Computed values

Task: estimate the PBEsol result for the (001) surface of rock-salt HfC (Fm-3m) (13.9 Å film).
Answer: E_surf 1.9 J/m^2
In experiments on HfC (phase not stated), the mean surface energy is 1.825 J/m² (1773 K, multiphase equilibrium).

Q: What does GFN1-xTB (tight binding) give for monoclinic SnGeSi₁₈ (Cm, #8) (remark: doubtful: the gap is so narrow that the bands may be inverted)?
A: The harmonic average of the effective mass of holes over crystal directions is 0.273 m₀.

Q: What does PW91 give for a (101̄0) thin film of Sn-Cu compound SnCu (approximately 7 Å thick, with Au on the outermost Sn sites) (remark: doubtful)?
A: The DOS near EF (about ±0.2 eV) is 0.415 states/eV per atom.

Q: What does PBE give for the (0001) surface of hcp Ru (P63/mmc) (4.3 Å film)?
A: The DOS near EF (about ±0.2 eV) is 1.388 states/eV per atom.

Q: What does r2SCAN give for Hg(In) in rhombohedral cadmium indium aluminum oxide CdInAlO₄ (R3m, #160) (at a (0001) biaxial strain of +1.5% (ordered structure's axes), site fraction 1/4)?
A: The net spin magnetization integrated over the cell is 1 μ_B and the maximum site-projected spin moment is 0.143 μ_B.

Task: estimate the LDA result for a 2D form of alpha-GeS (3-layer stack).
Answer: conduction band minimum below the vacuum level 3.7 eV
Experimentally, GeS (Pnma) has an electron affinity of 4.11 eV (photoemission ionisation energy minus band gap).

Task: estimate the PBEsol result for the (100) surface of Zr2Ni2In (P4/mbm) (3.6 Å film).
Answer: E_surf 2.1 J/m^2

Q: What does PET-OMat-S (machine-learned potential) give for the (11-20) surface of CuPt-ordered Ga2AsSb (R3m) (4.2 Å film)?
A: The E_surf is 0.4 J/m^2.

Task: estimate the PBEsol result for a (100)-oriented monoclinic Zr-Pt-Zn compound Zr₄PtZn surface (C2/m, #12) (film thickness 21.7 Å).
Answer: E_vac − EF 4.1 eV

Task: estimate the PBEsol result for a (100)-oriented tetragonal Ta-W-Mo compound TaWMo surface (I4mm, #107) (film thickness 4.8 Å).
Answer: E_vac − EF 3.9 eV

Task: estimate the PBEsol result for trigonal WSiC₂ (P3m1, #156).
Answer: elastic stiffness constant C13 130.5 GPa, elastic stiffness constant C33 496.3 GPa and elastic stiffness constant C44 71.96 GPa

Task: estimate the rev-vdW-DF2 result for Se(Te) in a sheet of HfSiTe (+0.5% in-plane biaxial strain, 1 in 8 substituted) (remark: doubtful).
Answer: E_vac − EF 4.7 eV

Task: estimate the PBE result for Cd(Cu) in hexagonal calcium copper phosphide CaCuP (P6₃/mmc, #194) (1 out of 8) (remark: doubtful).
Answer: DOS near EF (about ±0.4 eV) 0.226 states/eV per atom

Q: What does PBE+D3(BJ) give for monoclinic Bi₂InSbS₂Te₄ (Pm, #6)?
A: The harmonic average of the effective mass of holes over crystal directions is 0.207 m₀.

Task: estimate the r2SCAN result for a (0001)-oriented trigonal Te surface (P3₁21, #152) (film thickness 10.0 Å) (remark: doubtful: it includes the strain energy of another functional's geometry).
Answer: E_surf 0.4 J/m^2

Task: estimate the LDA result for a (110) thin film of lead sulfide PbS (approximately 8 Å thick, with Sn on the outermost Pb sites).
Answer: conduction band minimum below the vacuum level 4.1 eV

Task: estimate the PET-OMat-S (machine-learned potential) result for HfTiS4 (Pc).
Answer: shear modulus (VRH average) 40.65 GPa, polycrystalline Young's modulus (Hill) 106.7 GPa, Poisson's ratio from the Hill-averaged bulk and shear moduli 0.312, longitudinal sound velocity vl (polycrystalline) 5.329 km s⁻¹, aggregate shear-wave velocity VS 2.786 km s⁻¹ and Debye temperature ΘD from the average sound velocity 349.4 K

Task: estimate the MACE-MPA-0 (machine-learned potential) result for As(S) in trigonal WSSe (P3̄m1, #164) (1 out of 8) (remark: doubtful: it includes the strain energy of another functional's geometry).
Answer: ΔE_sub 1.8 eV

Q: What does PBEsol give for Pt(Co) (next to 4 Co, 4 Fe and 4 Ni) in tetragonal Fe-Co-Ni compound Fe₂Co₃Ni₃ (P4mm, #99) (16.7% Pt doping)?
A: The DOS near EF (about ±0.4 eV) is 0.902 states/eV per atom, the spin polarisation in the vicinity of the Fermi level is -42.71 %, the net spin magnetization integrated over the cell is 22.32 μ_B and the maximum site-projected spin moment is 2.683 μ_B.

Task: estimate the LDA result for a neutral Te-on-Ge antisite in GeBiTe2 (R-3m) (28-atom cell, from the pure elements) (remark: doubtful: it includes the strain energy of another functional's geometry).
Answer: ΔEf 0.3 eV

Task: estimate the PET-OMAD-S (machine-learned potential) result for Liᵢ⁰ in trigonal Li-Au compound LiAu₂ (P3̄m1, #164) (biaxially strained by +1.2% in the (0001) plane ({111} in cubic notation), cell of 27 atoms, lithium-rich conditions).
Answer: ΔEf 0.9 eV

Task: estimate the WC result for the (100) surface of MoNi3 (Pmmn) (4.2 Å film) (remark: doubtful: it includes the strain energy of another functional's geometry).
Answer: E_surf 2.5 J/m^2

Task: estimate the PW91 result for a (101̄0)-oriented trigonal strontium calcium fluoride SrCa₂F₆ surface (P3̄m1, #164) (film thickness 10.2 Å).
Answer: conduction band minimum below the vacuum level 0.7 eV

Task: estimate the PBEsol result for a (110)-oriented tetragonal SnGeSeTe surface (P4mm, #99) (film thickness 8.9 Å).
Answer: ionisation energy 4.5 eV